Ca2Sr2SiGe (P-4m2, No. 115), pressure: 4.5 GPa | r2SCAN | cell volume per atom: 31 A^3/atom
CdTeMoO6 (P-42_1m, No. 113), uniaxial strain ε = +1% along [110] | rVV10 | cell volume per atom: 14 A^3/atom; vs expt.: unstrained CdTeMoO6 (P-421m): volume 14.07 Å³/atom (293 K, diffraction)
MgCu2In2S5 (magnesium copper indium sulfide) (Cc, No. 9) | PET-OMat-S (machine-learned potential) | bulk modulus B_0: 62 GPa
MnMoP2 (manganese molybdenum phosphide) (P6_3/mmc, No. 194) | HSE06 (remark: doubtful; without LO-TO splitting) | highest-frequency Γ mode without LO–TO splitting: 418 1/cm
CsCuF6 (cesium copper fluoride) (R-3, No. 148) | PET-MAD-S 1.6 (machine-learned potential) | Voigt–Reuss–Hill shear modulus: 4.11 GPa | polycrystalline Young's modulus (Hill): 11.03 GPa | elastic stiffness coefficient c11: 26.16 GPa | elastic stiffness coefficient c12: 7.19 GPa | elastic stiffness coefficient c13: 3.17 GPa | elastic stiffness coefficient c33: 25.26 GPa
TeAsI (C2/m, No. 12) | vdW-DF3-opt1 | lowest q = 0 optical phonon frequency ν_opt (minus sign if imaginary): 43.70 1/cm
TaMoIr2Co4 intermetallic (Cmmm, No. 65) | r2SCAN | DOS near E_F (about ±0.2 eV): 0.455 states/eV per atom | spin polarization around the Fermi energy: -33.54 % | maximum spin magnetic moment on a single atom: 0.813 μB
WCo2Al intermetallic (Fm-3m, No. 225) | PBEsol (remark: without LO-TO splitting) | highest-frequency Γ mode without LO–TO splitting: 332 1/cm